{"formula": "rock-salt PbTe", "sg": "Fm3̄m, no. 225", "xc": "r2SCAN", "calculated electronic band gap [eV]": 1.09, "expt.": "band gap 0.31 eV (direct)"}
{"formula": "HfNF", "sg": "F4̄3m, no. 216", "case": "-2.4% uniaxial strain along [111]", "xc": "PBEsol", "static k value": 28.9}
{"formula": "CsCl-type TiZn", "xc": "LDA", "V/N [Å^3/atom]": 14.4}
{"formula": "LiBaTiNbO₆", "sg": "F4̄3m, no. 216", "xc": "MACE-MPA-0+D3(BJ) (machine-learned potential)", "formation energy per atom [eV per atom]": -2.90}
{"formula": "HfZr₆CN₆", "sg": "Cm, no. 8", "case": "+1.5% biaxial strain in the (100) plane, other dimensions held", "xc": "LDA", "remark": "doubtful", "ΔE vs. the undeformed cell [meV per atom]": 10.65}
{"formula": "NaY2ScS4", "sg": "C2/m", "case": "-3% uniaxial strain along [010]", "xc": "PBE", "calculated electronic band gap [eV]": 0.00}
{"formula": "SiO₂", "sg": "P6₃22, no. 182", "case": "-1.5% biaxial strain in the (11-20) plane", "xc": "PBE+D3", "remark": "doubtful: the cell may not be fully relaxed", "hole effective mass (harmonic mean over directions) [mₑ]": 1.701}
{"formula": "Sc₃InN₄", "sg": "C2/m, no. 12", "case": "-1.5% uniaxial strain along [001]", "xc": "PBE", "V/N [Å^3/atom]": 11.8}
{"formula": "Ba₂FeNbO₆", "sg": "P4/mmm, no. 123", "case": "+3.6% uniaxial strain along [001]", "xc": "PBEsol", "remark": "not the ground state", "electronic density of states near the Fermi level (within about 0.2 eV) [states/eV per atom]": 0.241, "spin polarisation in the vicinity of the Fermi level [%]": -47.82, "maximum local spin moment [μB]": 3.093, "ΔE vs. the undeformed cell [meV per atom]": 6.305, "uniaxial stress (tension positive) [GPa]": 4.089}
{"formula": "ZrSi₅Ge₆", "sg": "C2, no. 5", "xc": "PBEsol", "calculated minimum vertical band gap [eV]": 0.407}
{"formula": "TaTi3Zn2Si2", "sg": "Cmme", "xc": "optB88-vdW", "remark": "doubtful: it includes the strain energy of another functional's geometry", "ΔE relative to the Fmm2 configuration [meV per atom]": -3.940}
{"formula": "MgCd₇S₆Se₂", "sg": "P3m1, no. 156", "xc": "r2SCAN", "mass density [g/cc]": 4.642, "average nearest-neighbor distance [angstrom]": 2.544, "lattice parameter a [angstrom]": 4.189, "unit-cell edge length c [angstrom]": 27.34, "average nearest-neighbor distance at the 4-coordinate Cd site [angstrom]": 2.576}
{"formula": "CdCu3O4", "sg": "Pm", "case": "+3.6% biaxial strain in the (001) plane", "xc": "PBE", "remark": "doubtful: it includes the strain energy of another functional's geometry", "ΔE vs. the undeformed cell [meV per atom]": -1.317}
{"formula": "Rh", "sg": "Fm-3m", "xc": "PBE", "mass density [g/cc]": 12.17, "average nearest-neighbor distance [angstrom]": 2.708, "lattice parameter a [angstrom]": 3.829, "average nearest-neighbor distance at the 12-coordinate Rh site [angstrom]": 2.708, "expt.": "density 12.5 g/cm³ (fcc, 298 K), a = 3.804 Å (cF4)"}
{"formula": "Cd₂SeS", "sg": "P4̄m2, no. 115", "case": "+1.5% biaxial strain in the (001) plane, other dimensions held", "xc": "Stillinger-Weber (force field)", "remark": "without LO-TO splitting", "top zone-centre optical mode [1/cm]": 361}
{"formula": "Ga2Al3As5", "sg": "R3m", "xc": "GFN1-xTB (tight binding)", "V/N [Å^3/atom]": 22.6}
{"formula": "Nb₂SeS", "sg": "P6̄m2, no. 187", "xc": "PBEsol", "lowest zone-center optical phonon frequency (negative if imaginary) [1/cm]": 150.4}
{"formula": "beta-Si3N4", "sg": "P63/m", "xc": "PBE", "formation energy per atom [eV per atom]": -1.06, "expt.": "formation enthalpy -1.226 eV/atom (powder, 298.15 K, fluorine combustion calorimetry)"}
{"formula": "Li4Cd2CS2", "sg": "P4/mmm", "xc": "LDA", "remark": "doubtful: it includes the strain energy of another functional's geometry", "formation energy per atom [eV per atom]": -0.35}
{"formula": "Zn2Sn2P3As", "sg": "C2", "case": "+2% biaxial strain in the (010) plane, other dimensions held", "xc": "PBE", "calculated electronic band gap [eV]": 0.21}
{"formula": "SiSbAsO7", "sg": "P63", "xc": "PBE+D3(BJ)", "calculated electronic band gap [eV]": 2.19}
{"formula": "CoCuIn", "sg": "P3m1", "xc": "MACE-MPA-0 (machine-learned potential)", "remark": "without LO-TO splitting", "top zone-centre optical mode [1/cm]": 195}
{"formula": "InGaSb₂", "sg": "P3m1, no. 156", "case": "-1% biaxial strain in the (0001) plane", "xc": "PET-OMat-S+D3(BJ) (machine-learned potential)", "lowest zone-center optical phonon frequency (negative if imaginary) [1/cm]": 25.87}
{"formula": "CrN", "sg": "P6̄m2, no. 187", "xc": "PBE", "lattice parameter a [angstrom]": 2.681, "unit-cell edge length c [angstrom]": 2.596, "mass density [g/cc]": 6.784, "average nearest-neighbor distance [angstrom]": 2.020, "min. Cr–1NN distance [angstrom]": 2.020, "longest Cr–neighbour distance in the first coordination sphere [angstrom]": 2.020, "expt.": "CrN (cubic, Fm-3m): density 6.14 g/cm³ (theoretical)"}
{"formula": "InAlN₂", "sg": "R3m, no. 160", "case": "+1.6% uniaxial strain along [0001]", "xc": "PBE0", "calculated minimum vertical band gap [eV]": 2.029, "expt.": "Al0.5In0.5N (alloy, wurtzite, P63mc): optical gap 2.56 eV (film, sputtered on sapphire, degenerate n-type 10^20-10^21 cm-3, Burstein-Moss shifted)"}
{"formula": "HfSi₂", "sg": "P6/mmm, no. 191", "xc": "WC", "electronic density of states near the Fermi level (within about 0.2 eV) [states/eV per atom]": 0.539, "average vF [10⁵ m/s]": 7.180}
{"formula": "Na₆SbBi", "sg": "P6̄m2, no. 187", "case": "+1% uniaxial strain along [0001]", "xc": "PBEsol", "V/N [Å^3/atom]": 29.9}
{"formula": "SnSi₂Ge₃", "sg": "Imm2, no. 44", "case": "-1% uniaxial strain along [001]", "xc": "r2SCAN", "longest Sn–neighbour distance in the first coordination sphere [angstrom]": 2.640, "⟨ε⊥⟩ [%]": 0.276}
{"formula": "Rb₂Ag₂Ti₂PN₃", "sg": "Fmm2, no. 42", "xc": "PBEsol", "V/N [Å^3/atom]": 20.4}
{"formula": "6H-SiC", "case": "started as P63mc (form 2)", "xc": "TPSS", "remark": "doubtful: it includes the strain energy of another functional's geometry", "total energy with respect to the P3m1 structure [meV per atom]": -588.9}
{"formula": "Zn2GeS3", "sg": "P3m1", "xc": "rev-vdW-DF2", "V/N [Å^3/atom]": 22.2}
{"formula": "B₂PN", "case": "2D form, +1.5% biaxial strain in its plane", "xc": "AM05", "lowest zone-center optical phonon frequency (negative if imaginary) [1/cm]": 124.4}